DFT results

monoclinic Cl2STa (C2/m) was studied in rev-vdW-DF2, where its E_f equals -1.2 eV atom⁻¹.

Within r2SCAN+rVV10, FeTaCl7 (P42/mmc) is found to have a computed minimum direct band gap of 0.92 eV.

Within HSEsol, monoclinic Cl3LuSc (C2/m) is found to have a net magnetic moment μ of 0.0 μB per atom.

Within DFT (r2SCAN), orthorhombic AlGd2Ge2 (Immm) is found to have a maximum local moment m_max of 7.18 μB, a magnetisation μ_0M of 1.58 T, a magnitude of the spin polarization at the Fermi level of 36 % and an energy advantage of parallel spin alignment over the best alternative arrangement of 6 meV per magnetic atom.

BeSiO3 (Pbcm) was studied in DFT (r2SCAN), where its net magnetic moment μ equals 0.0 μB per atom.

Within DFT (PBEsol), U3Rh4Ge4 (Immm) is found to have a maximum local moment m_max of 1.76 μB, a magnetisation μ_0M of 0.00 T, a magnitude of the spin polarization at the Fermi level of 0.0 % and an energy advantage of parallel spin alignment over the best alternative arrangement of -5 meV per magnetic atom.

Within DFT (PBE), monoclinic CrF4Li (P2/c) is found to have a maximum local moment m_max of 2.33 μB, a magnetisation μ_0M of 0.52 T and an energy advantage of parallel spin alignment over the best alternative arrangement of -0.3 meV per magnetic atom.

orthorhombic Ir3Lu2Si5 (Ibam) was studied in DFT (r2SCAN), where its theoretical density equals 10.99 g/cm^3, its E_compound − E_competing phases equals -26 meV/atom, its atomisation energy per atom equals 6.32 eV atom⁻¹ and its electronic DOS g(E_F) equals 0.31 per eV per atom.

Within DFT (r2SCAN), cubic Ac2BiIr (Fm-3m) (NSP calculation) is found to have an E_f of -0.6 eV atom⁻¹.

Cu7O8 (Immm) was studied in DFT (r2SCAN), where its maximum local moment m_max equals 0.72 μB, its magnetisation μ_0M equals 0.08 T, its magnitude of the spin polarization at the Fermi level equals 15 % and its energy advantage of parallel spin alignment over the best alternative arrangement equals -25 meV per magnetic atom.

orthorhombic LiMoO6Ta (P2_12_12) (gap: HSE06, wavelength: 589, thickness: 500) was studied in an independent-particle absorption spectrum (r2SCAN+rVV10, shifted to HSE06's gap), where its computed offset of the absorption edge above E_g equals 0.05 eV, its polarization-dependent absorption edge shift equals 0.05 eV, its α at λ = 589 nm equals 0.00 per μm, its photovoltaic efficiency limit for an absorber thickness of 500 nm equals 0.0 % and its Abbe value equals 26.6.

orthorhombic B4Si2Zr3 (Immm) was studied in DFT (PBE), where its K_0 equals 179 GPa.

hexagonal NiY (P6_3/mmc) was studied in DFT (PBE), where its cell volume per atom equals 21 Å³/atom. Experimentally, NiY (Pnma) has a volume of 20.34 Å³/atom (diffraction).

trigonal Br6In2Zr (P-31c) (NSP calculation) was studied in r2SCAN+rVV10, where its theoretical density equals 4.17 g/cm^3 and its atomisation energy per atom equals 3.43 eV atom⁻¹.

rhombohedral BCa2N5 (R-3m) was studied in PBEsol, on the structure from r2SCAN, of the electrons alone, where its refractive index n (PBEsol) equals 1.855 and its Δn (PBEsol) equals 0.373.

Within DFT (PBEsol), cubic Pt8Rh8Sc6Si7 (Fm-3m) (compare: elements) is found to have an electronic band gap from the PBE functional revised for solids (PBEsol) of 0.00 eV.

Within DFT (PBE), monoclinic Hf5O13V2 (Cm) is found to have an E_f of -3.1 eV atom⁻¹.

Within DFT (PBE), monoclinic N3PSi (Cc) is found to have an elastic shear modulus of 106.3 GPa and a modulus of elasticity in tension of 254 GPa.

triclinic In2Mg2Se5 (P1) was studied in r2SCAN+rVV10, where its computed minimum direct band gap equals 1.91 eV.

tetragonal BFe (I4_1/amd) was studied in DFT (LDA) (remark: the magnetic order is undecided), where its maximum local moment m_max equals 1.22 μB, its magnetisation μ_0M equals 0.95 T, its magnitude of the spin polarization at the Fermi level equals 66 % and its energy advantage of parallel spin alignment over the best alternative arrangement equals 5 meV per magnetic atom. In experiments on BFe (BFe type, Pnma), the saturation moment per atom is 0.56 μB (bulk magnetic measurements). In experiments on BFe (Pnma), the ordered moment is 1.1 μB (for Fe, 4 K, magnetisation).

Within r2SCAN+rVV10, hexagonal CaCs2I6Sc (P6_3/mmc) is found to have a theoretical density of 4.31 g/cm^3, an E_compound − E_competing phases of 31 meV/atom and an atomisation energy per atom of 3.32 eV atom⁻¹.

rhombohedral O3Pb2Rb2 (R-3m) was studied in r2SCAN+rVV10, where its E_f equals -1.4 eV atom⁻¹.

MnFeCoSi (F-43m) was studied in hybrid DFT (HSE06), where its HSE06 band gap equals 0.00 eV.

Within DFT (PBE), Sc2MgSi2 (P4/mbm) is found to have a net magnetic moment μ of 0.0 μB per atom.

rhombohedral F7TlW (R3) was studied in r2SCAN+rVV10, where its theoretical density equals 6.71 g/cm^3, its E_compound − E_competing phases equals -69 meV/atom and its atomisation energy per atom equals 4.63 eV atom⁻¹.

Within DFT (r2SCAN), orthorhombic N3PZn2 (Cmc2_1) is found to have a theoretical density of 5.40 g/cm^3 and an atomisation energy per atom of 4.00 eV atom⁻¹.

monoclinic CsInSb2 (C2/m) was studied in hybrid DFT (HSE06), where its computed VBM–CBM gap equals 0.4 eV.

Within r2SCAN+U fit to orders, triclinic F7LiMn2Ni (P-1) (transition: Curie) is found to have a Weiss temperature θ from a fit to spin-configuration energies of -51 K.

tetragonal Br6CuRb2Rh (I4/m) was studied in HSEsol, where its E_f equals -1.1 eV atom⁻¹.

Within DFT (PBE), orthorhombic In2S4Sr (Cccm) is found to have a cell volume per atom of 27 Å³/atom. In the lab, In2S4Sr (Fddd) shows a volume of 25.66 Å³/atom (diffraction).

tetragonal CrF5NaRb2 (P4/mmm) was studied in r2SCAN+U+rVV10, where its E_f equals -2.9 eV atom⁻¹.

monoclinic KMnO2 (C2/m) was studied in r2SCANh, where its maximum local moment m_max equals 3.29 μB, its magnetisation μ_0M equals 0.00 T and its energy advantage of parallel spin alignment over the best alternative arrangement equals -50 meV per magnetic atom.